NiAl (R-3m), (11-20) surface, 6.8 Å film / DFT-PBEsol / workfunction: 4.4 eV; vs measured: NiAl (Pm-3m): work function = 4.8 eV (single crystal, (110) face)
fluorite-type NiSi2(111), 15.7-Å-thick slab / DFT (LDA) / workfunction: 4.8 eV; vs measured: NiSi2 (Fm-3m): work function = 5.03 eV
tetragonal Ge1 Si1 W1(110) (#107), 6.9-Å-thick slab / DFT-PBEsol / workfunction: 4.4 eV
bcc K(110), 14.9-Å-thick slab / DFT-PBEsol / workfunction: 2.4 eV; vs measured: work function = 2.39 eV (single crystal, (110) face)
cubic Ag1 Al2 Pd1(110) (#225), 4.4-Å-thick slab / DFT-PBE / workfunction: 4.6 eV
tetragonal Au1 Pb4 Rh1(100) (#97), 7.0-Å-thick slab / DFT (LDA) / workfunction: 3.7 eV
B2 IrAl(110), 14.8-Å-thick slab / DFT (LDA) / workfunction: 5.3 eV
Te (Cmmm), (100) surface, 11.3 Å film / DFT (LDA) / workfunction: 4.9 eV; vs measured: Te (P3121): work function = 4.95 eV
rhombohedral As2 Be1 Ge1(11-20) (#160), 5.7-Å-thick slab / rev-vdW-DF2 / workfunction: 5.5 eV
monoclinic Hf1 S2 Se2 Sn1 (#10), isolated sheet, 1 ML / PBE+D3(BJ) / workfunction: 5.9 eV
rhombohedral Ca2 N1(11-20) (#166), 5.3-Å-thick slab / DFT-PBEsol / workfunction: 2.4 eV; vs measured: Ca2 N1 (R-3m): work function = 2.6 eV (photoemission)
tetragonal Cu1 Th2(101) (#140), 11.1-Å-thick slab / DFT (r2SCAN) / workfunction: 3.1 eV
tetragonal Os2 Si2 Th1(100) (#139), 6.3-Å-thick slab / DFT-PBEsol / workfunction: 4.4 eV
beta-FeB(001) (#62), 6.0-Å-thick slab / DFT-PBE / workfunction: 4.7 eV; vs measured: FeB (Pnma): work function = 3.6 eV
Bi3Se4, sheet / DFT (r2SCAN) / workfunction: 4.6 eV
rhombohedral S1 Se1 Sn2(11-20) (#166), 6.3-Å-thick slab / DFT-PBE / workfunction: 4.2 eV
monoclinic Mo1 Re1 S4 (#8), isolated sheet, 1 ML / PBE+D3(BJ) / workfunction: 4.5 eV
monoclinic S2 Si1 Sn1 Te2 (#6), isolated sheet, 1 ML / r2SCAN+rVV10 (remark: doubtful) / workfunction: 5.2 eV
monoclinic Mo3 Re1 S5 Te3 (#8), isolated sheet, 2L / rev-vdW-DF2 (remark: doubtful) / workfunction: 4.9 eV
cubic Ba1 Hg1(110) (#221), 14.4-Å-thick slab / DFT-PBE / workfunction: 2.5 eV
In, (001) thin film, with a thickness of about 13 Å / DFT (r2SCAN) / workfunction: 3.9 eV
monoclinic Mo4 Ti3(110) (#12), 4.2-Å-thick slab / optB88-vdW / workfunction: 4.5 eV
monoclinic Ag2 La1 Na1 Zn2(010) (#8), 9.3-Å-thick slab / DFT-PBEsol / workfunction: 3.5 eV
S5 Se3 Sn2 Zr2, isolated sheet / DFT-PBE (remark: doubtful) / workfunction: 6.0 eV
4Hb-TaSe2 (P63/mmc), sheet, 3 layers / PBE+D3(BJ) / workfunction: 4.7 eV
YPtCd, (110) film, about 8 Å thick, with Hg for the outermost Cd / DFT-PBEsol / workfunction: 3.9 eV
monoclinic Co1 Ge1 Ir1 Si1(001) (#4), 4.7-Å-thick slab / DFT (r2SCAN) / workfunction: 4.8 eV
MnFeTe2 (P-3m1), (10-10) surface, 7.0 Å film / DFT (LDA) / workfunction: 4.8 eV
orthorhombic C1 Ge1 Si4(010) (#44), 7.3-Å-thick slab / DFT (LDA) / workfunction: 4.9 eV
Hf1 S4 Se4 Sn2 Zr1, isolated sheet / DFT-PBE (remark: doubtful) / workfunction: 6.0 eV
In2SbBi (P21/m), (010) surface, 4.8 Å film / DFT-PBEsol / workfunction: 4.2 eV
cubic B12 Y1(001) (#225), 11.2-Å-thick slab / DFT (r2SCAN) / workfunction: 5.3 eV; vs measured: B12 Y1 (Fm-3m): work function = 4.6 eV